Simulation summary

When unstrained Si3N4 (P63/m) is measured, the volume is 10.40 Å³/atom (295 K, diffraction). We ran MS0 on γ-silicon nitride ([001] axis strained uniaxially by +1.6%) and found that its volume per atom is 8.3 A^3/atom.

When Zr2CuZn6 in P6/mmm, no. 191 is calculated with r²SCAN, the volume per atom is 15.8 A^3/atom.